NiPd3In2 [P-3m1] by DFT (r2SCAN) → frequency of the lowest Γ-point optical mode (negative values denote imaginary frequencies) 63.09 cm^-1
RhIn [P63/mmc, hexagonal] by DFT (r2SCAN) → cell volume per atom 19.0 Å3/atom [measured: RhIn (Pm-3m): volume = 16.32 Å³/atom (diffraction)]
Ga5AlP4As2 [P3m1], -1% uniaxial strain along [11-20] by GFN1-xTB (tight binding) → energy relative to the unstrained structure 0.486 meV atom⁻¹, σ (uniaxial, tension positive) -0.686 GPa
BaSr2CdTe4 [P2/m, monoclinic] by rSCAN (remark: doubtful: it includes the strain energy of another functional's geometry) → formation energy from the elements -1.54 eV atom⁻¹
GeGaSbSe [P3m1, trigonal] by AFQMC → E_coh per atom 3.385 eV atom⁻¹
Sr2ZnCd3Sn2Si2 [C2, monoclinic] by DFT (r2SCAN) → D(E) averaged from about 0.2 eV below to about 0.2 eV above EF 0.220 states/eV per atom
NiAl5 [I4/mcm, tetragonal] by TM → cell volume per atom 15.2 Å3/atom
Ti3V [Cmcm] by hybrid DFT (HSE06) → D(E) averaged from about 0.2 eV below to about 0.2 eV above EF 0.695 states/eV per atom
Al6PAs4Sb [P3m1, trigonal], lattice parameters set to Ga6PAs4Sb values by PET-OMat-S (machine-learned potential) (remark: without LO-TO splitting) → highest optical phonon frequency at Γ 412 cm^-1
Al2TeSSe [Cc, monoclinic], lattice parameters set to Ga2TeSSe values by DFT-PBEsol → frequency of the lowest Γ-point optical mode (negative values denote imaginary frequencies) 48.65 cm^-1, relative permittivity εr (electronic contribution, averaged over directions) 5.689, static refractive index n(0) averaged over directions 2.385
MgHfPtZn [F-43m, cubic], +1.5% (001) biaxial strain by TM → D(E) averaged from about 0.2 eV below to about 0.2 eV above EF 0.441 states/eV per atom, average vF 4.198 10⁵ m/s, energy relative to the unstrained structure 2.728 meV atom⁻¹, direction-averaged in-plane stress σip (positive for tension) 1.948 GPa
Cs2TeI4Cl2 [I4/mmm] by DFT (r2SCAN) (remark: doubtful: the cell and its end members may not have kept one structure) → enthalpy of mixing ΔH_mix from the Fm-3m end members Cs2TeI6 and Cs2TeCl6 18.30 meV atom⁻¹
BeZnTe2 [R3m, rhombohedral], +1.2% (0001) biaxial strain by hybrid DFT (HSE06) → calculated smallest direct gap 2.902 eV
LaAuPdIn [R3m, rhombohedral] by DFT (r2SCAN) → electrical resistivity at 300 K 34.7 micro-ohm cm
HfAuCu4 [F-43m] by hybrid DFT (HSE06) → frequency of the lowest Γ-point optical mode (negative values denote imaginary frequencies) 96.98 cm^-1
Y2Sc2CAs2 [I4/mmm, tetragonal] by DFT (r2SCAN) (remark: doubtful) → electrical resistivity at 300 K 130.8 micro-ohm cm
CuNi3Al4 [Cmmm, orthorhombic] by DFT (r2SCAN) → calculated density 6.013 g/cm^3, mean nearest-neighbour (NN) spacing 2.487 Å, a-axis length 5.744 Å, b 11.54 Å, length of lattice vector c 2.895 Å, average distance from the Cu site to its 14 nearest neighbors 2.682 Å
GeSi5 [C2/m] by GFN1-xTB (tight binding) → cell volume per atom 22.4 Å3/atom
CaAg [Cmcm, orthorhombic], lattice parameters set to YAg values by hybrid DFT (HSE06) → D(E) averaged from about 0.2 eV below to about 0.2 eV above EF 0.473 states/eV per atom, average vF 6.762 10⁵ m/s
Cd3ZnS3Te [Pm] by DFT-PBEsol → compression modulus 58 GPa
Pb3SnS4 [R-3m, rhombohedral], +1.2% (0001) biaxial strain by DFT (r2SCAN) → energy relative to the unstrained structure 1.934 meV atom⁻¹, direction-averaged in-plane stress σip (positive for tension) 0.980 GPa
Ga5N3As2 [R3m, rhombohedral], -1% (10-10) biaxial strain by DFT-PBEsol (remark: without LO-TO splitting) → highest optical phonon frequency at Γ 637 cm^-1
Rb2NaGaI4 [P2/m, monoclinic], at 1 GPa by DFT (LDA) → cell volume per atom 35.9 Å3/atom
Na3PS4 [Pmn21] by hybrid DFT (HSE06) → calculated smallest direct gap 3.984 eV [measured: Na3PS4 (P-421c): band gap = 4.05 eV (powder, UV-vis diffuse reflectance)]
Al4HfZrN4 [P2/m, monoclinic] by rVV10 → cell volume per atom 11.9 Å3/atom
CdZnSSe [P3m1] by hybrid DFT (HSE06) → frequency of the lowest Γ-point optical mode (negative values denote imaginary frequencies) 27.35 cm^-1
SrMgTi2O6 [Fm-3m, cubic] by rigid-ion Morse (force field) → cell volume per atom 11.6 Å3/atom
InGaNSb [Pmn21, orthorhombic] by r²SCAN+SOC → formation energy from the elements 0.00 eV atom⁻¹
ZnGa2SiAs4 [I-42m, tetragonal], +1% (100) biaxial strain by hybrid DFT (HSE06) (remark: without LO-TO splitting) → highest optical phonon frequency at Γ 388 cm^-1
Be2CuAlTe4 [I-42m, tetragonal], at 3 GPa by DFT (r2SCAN) → frequency of the lowest Γ-point optical mode (negative values denote imaginary frequencies) 77.81 cm^-1, relative permittivity εr (electronic contribution, averaged over directions) 7.710, static refractive index n(0) averaged over directions 2.777
Hf4Nb4MgIn [Cmmm] by mBEEF → D(E) averaged from about 0.2 eV below to about 0.2 eV above EF 0.925 states/eV per atom
SrCO3 [R32] by DFT (r2SCAN) → cell volume per atom 14.5 Å3/atom [measured: SrCO3 (Pnma): volume = 12.95 Å³/atom (diffraction)]